DFT results

Task: estimate the r2SCAN meta-GGA result for Co2LaGe2 (space group I4/mmm).
Answer: average volume per atom 17.0 Å3/atom

Task: estimate the DFT (PBEsol) result for AgPd2V (space group P4/mmm).
Answer: electronic density of states near the Fermi level (within about 0.2 eV) 0.867 states/eV per atom, ⟨vF⟩ 3.883 10⁵ m/s, shear modulus (VRH average) 62.50 GPa, modulus of elasticity (Hill average) 167.8 GPa, stiffness matrix element C11 286.9 GPa and stiffness matrix element C12 108.8 GPa

Task: estimate the DFT (PBEsol) result for Ba3STe2 (space group I4/mmm).
Answer: calculated bandgap energy 1.38 eV

Task: estimate the rVV10 result for Pt3Fe (space group P4/mmm).
Answer: average volume per atom 15.4 Å3/atom
When Pt3Fe (Pm-3m) is measured, the volume is 14.42 Å³/atom (diffraction).

Task: estimate the HSE06 hybrid DFT result for La4Y4BiSb3 (space group I4mm).
Answer: calculated bandgap energy 0.00 eV

Task: estimate the r2SCAN meta-GGA result for Ga2Au2MgSr (space group P-3m1).
Answer: phonon-limited basal-plane resistivity at 300 K 9.542 μΩ cm, phonon resistivity ρph parallel to c at T = 300 K 108.3 μΩ cm, electron-phonon mass enhancement parameter λ 0.396 and electronic mean free path at T = 300 K 10.72 nm

Task: estimate the DFT (PBEsol) result for ZnCu2SiS4 (space group Pmn21) (uniaxial [001] strain of +2.25%, laterally clamped) (remark: without LO-TO splitting).
Answer: highest-frequency Γ mode without LO–TO splitting 500 cm-1

Q: What does r2SCAN meta-GGA give for Ge5SiN8 (space group F-43m) (-1.5% biaxial strain in the (111) plane) (remark: without LO-TO splitting)?
A: The highest-frequency Γ mode without LO–TO splitting is 920 cm-1.

Q: What does PET-OMAD-S (machine-learned potential) give for AlGa2La2As5 (space group I-4m2)?
A: The frequency of the lowest Γ-point optical mode (negative values denote imaginary frequencies) is -45.82 cm-1.

Q: What does DFT-LDA give for Ti2N (space group R-3m)?
A: The average volume per atom is 11.9 Å3/atom.
When Ti2N (I41/amd) is measured, the volume is 12.58 Å³/atom (diffraction).

Task: estimate the OFR2 result for Bi2Na2O2SSe (space group P4mm) (-1.5% uniaxial strain parallel to [001]).
Answer: average volume per atom 18.6 Å3/atom

Q: What does DFT (PBEsol) give for MgSrSi3 (space group I-4m2) (same cell size and shape as SrMgAl3)?
A: The electronic density of states near the Fermi level (within about 0.2 eV) is 0.319 states/eV per atom, the Drude plasma energy ħω_p averaged over directions is 3.901 eV, the bare in-plane plasma frequency ωp,ab is 3.942 eV, the Drude plasma energy ħω_p along the c axis is 3.819 eV, the product of resistivity and electron mean free path, averaged over directions is 23.26 10⁻¹⁶ Ω m² and the ρ0λ within the basal plane is 22.73 10⁻¹⁶ Ω m².

Task: estimate the SevenNet-0 (machine-learned potential) result for Ag2LaGeSi (space group I4mm).
Answer: average volume per atom 20.6 Å3/atom

Q: What does PET-OMAD-S (machine-learned potential) give for AlB2P3 (space group P3m1)?
A: The frequency of the lowest Γ-point optical mode (negative values denote imaginary frequencies) is 114.2 cm-1.

Task: estimate the r2SCAN meta-GGA result for half-Heusler CoTiAs.
Answer: calculated minimum direct band gap 2.190 eV

Q: What does HISS give for ZrInNaF6 (space group P312) (remark: without LO-TO splitting)?
A: The highest-frequency Γ mode without LO–TO splitting is 580 cm-1.

Q: What does r2SCAN meta-GGA give for LuScCs2S4 (space group P-3m1) (remark: without LO-TO splitting)?
A: The highest-frequency Γ mode without LO–TO splitting is 338 cm-1.

Task: estimate the DFT (PBEsol) result for MoNiGe2 (space group P4mm).
Answer: frequency of the lowest Γ-point optical mode (negative values denote imaginary frequencies) 55.07 cm-1

Q: What does mBEEF give for ordered TiTa0.5Nb0.5N2 (space group I4/mmm)?
A: The electronic density of states near the Fermi level (within about 0.2 eV) is 0.429 states/eV per atom.

Q: What does r2SCAN meta-GGA give for TiBaS3 (space group C2/m) (same cell size and shape as BaHfS3)?
A: The frequency of the lowest Γ-point optical mode (negative values denote imaginary frequencies) is -182.8 cm-1.

Task: estimate the r2SCAN meta-GGA result for Al5GaP5As (space group Cm) (at a pressure of 2 GPa).
Answer: distance from Al to its farthest first-shell neighbor 2.417 Å and volumetric strain -2.162 %

Task: estimate the BEEF-vdW result for AgNaTe (space group P4/nmm).
Answer: orientationally averaged effective hole mass (harmonic average) 0.201 m₀

Q: What does DFT (PBEsol) give for TiO2 (space group P21/c) (remark: without LO-TO splitting)?
A: The highest-frequency Γ mode without LO–TO splitting is 1001 cm-1.
In experiments on TiO2 (rutile, P42/mnm), the highest zone-centre phonon is 826 cm⁻¹ (Raman).

Q: What does DFT (PBEsol) give for ordered RbMg0.5Cd0.5As (space group P-4m2)?
A: The frequency of the lowest Γ-point optical mode (negative values denote imaginary frequencies) is 68.70 cm-1, the lattice thermal conductivity (κxx + κyy + κzz)/3 at 300 K is 2.362 W/mK, the lattice thermal conductivity κ⊥ (normal to c) at 300 K is 3.044 W/mK, the c-axis κ_lat at 300 K is 0.999 W/mK and the directionally averaged lattice thermal conductivity at 300 K without isotope scattering is 2.379 W/mK.